Computed values

S (P21/c) by GW (G0W0 from r2SCAN) -> theoretical smallest direct gap 4.199 eV
C20H17N3O3 (P1), at 1 GPa by DD-PBE0 -> theoretical smallest direct gap 5.298 eV
C6H4F4Br2N2 (P-1) by HSE06+D3 -> theoretical smallest direct gap 4.838 eV
ZnIn2SnN4 (Pm) by HSE -> theoretical smallest direct gap 0.666 eV, hole mass (harmonic mean over directions) 0.250 m_e
Sr2CdSb2 (Cmc2_1) by DFT-LDA -> theoretical smallest direct gap 0.620 eV
MgTe (F-43m), +1% biaxial strain in the (110) plane by GW (G0W0 from PBE) -> theoretical smallest direct gap 3.579 eV [measured: unstrained MgTe (F-43m): band gap 3.6 eV]
SnSSe (P2) by HSE06+D3(BJ) -> theoretical smallest direct gap 1.422 eV
TiZr3S4Se4 (P3m1), at 1 GPa by HSE06+D3(BJ) -> theoretical smallest direct gap 0.481 eV
CsCdCl2Br (P4/mmm) by GW (G0W0 from HSE06) -> theoretical smallest direct gap 4.362 eV
BeSe (P6_3/mmc), at 8 GPa by GW (G0W0 from r2SCAN) -> theoretical smallest direct gap 3.575 eV [measured: BeSe (zincblende, F-43m) at ambient pressure: smallest direct gap 5.5 eV (direct gap at zone centre)]
CdZn6Se7 (R3m), +1.5% biaxial strain in the (0001) plane by HSE -> theoretical smallest direct gap 1.911 eV, hole mass (harmonic mean over directions) 0.446 m_e, energy relative to the unstrained cell 3.865 meV/atom, mean in-plane stress, positive in tension 1.693 GPa
Cs2La2TeSe3 (P3m1) by HSE -> theoretical smallest direct gap 2.853 eV, hole mass (harmonic mean over directions) 0.681 m_e
MgCdZn2S4 (I-42m), +2.25% biaxial strain in the (001) plane, other dimensions held by r2SCANh -> theoretical smallest direct gap 3.006 eV
BaSr2GaO4F (I4/mcm) by HSE -> theoretical smallest direct gap 5.844 eV
ordered Cs0.5Na0.5Br (P4/nmm), -1.5% biaxial strain in the (001) plane by N12-SX -> theoretical smallest direct gap 5.163 eV
In4Ga3AlSb8 (P-4m2) by r²SCAN -> theoretical smallest direct gap 0.207 eV
InAlCl6 (C2), +1.5% uniaxial strain along [100], other dimensions held by r2SCAN+D3(BJ) -> theoretical smallest direct gap 4.451 eV
Ba3SnO5 (P-43m), on the lattice of Ba3GeO5 by DD-RSH-CAM -> theoretical smallest direct gap 3.868 eV
AlBiSe (P2_1/m) by r2SCAN+rVV10 -> theoretical smallest direct gap 1.015 eV
wurtzite ZnO, +2.4% biaxial strain in the (10-10) plane by HSE -> theoretical smallest direct gap 2.329 eV, hole mass (harmonic mean over directions) 0.747 m_e, energy relative to the unstrained cell 8.316 meV/atom, mean in-plane stress, positive in tension 4.786 GPa [measured: unstrained ZnO (P63mc): hole mass 0.59 m_e (overall value); unstrained ZnO (wurtzite, P63mc): band gap 3.37 eV (bulk)]
SrSi4O9 (P-6c2) by GW (G0W0 from PBEsol) -> theoretical smallest direct gap 7.271 eV
Al2Te3 (I41md), +2.4% uniaxial strain along [110] by HSE -> theoretical smallest direct gap 2.521 eV, energy relative to the unstrained cell 1.096 meV/atom, uniaxial stress, positive in tension 0.443 GPa [measured: unstrained Al2Te3 (wurtzite, P63mc): optical gap 2.2 eV (300 K)]
Tl2GeI4 (I4/mmm) by HSE -> theoretical smallest direct gap 0.940 eV
Rb4In4As3P (P1), on the lattice of K4In4As3P by HSE -> theoretical smallest direct gap 1.454 eV, hole mass (harmonic mean over directions) 0.976 m_e
CuIn2SbSe2 (I-4m2) by PBEsol0 -> theoretical smallest direct gap 0.850 eV
IrAuS4 (P2/m) by M11-L -> theoretical smallest direct gap 1.054 eV
Pb3CdSe2Te2 (R-3m), +0.75% biaxial strain in the (11-20) plane by r²SCAN -> theoretical smallest direct gap 1.091 eV
La2Zr2O7 (C2/m), +3% biaxial strain in the (001) plane, other dimensions held by HSE -> theoretical smallest direct gap 5.652 eV, energy relative to the unstrained cell 25.30 meV/atom, mean in-plane stress, positive in tension 7.131 GPa
AlNbO4 (P2/c) by DFT-LDA -> theoretical smallest direct gap 3.350 eV
ordered Ga0.4Al0.6N (Imm2), +6.75% shear strain between [001] and [100] by r²SCAN -> theoretical smallest direct gap 3.343 eV [measured: Ga0.4Al0.6N (alloy, P63mc): band gap 5.0 eV (film, 10 K, band-edge photoluminescence peak)]
ordered Mg0.375Hg0.625S (R3m), at 3 GPa by HSE -> theoretical smallest direct gap 1.384 eV
C14H12N2O4 (P-1), at 1.5 GPa by r2SCAN+D3(BJ) (remark: doubtful: the cell's symmetry or starting geometry may have kept it from a lower structure) -> theoretical smallest direct gap 3.034 eV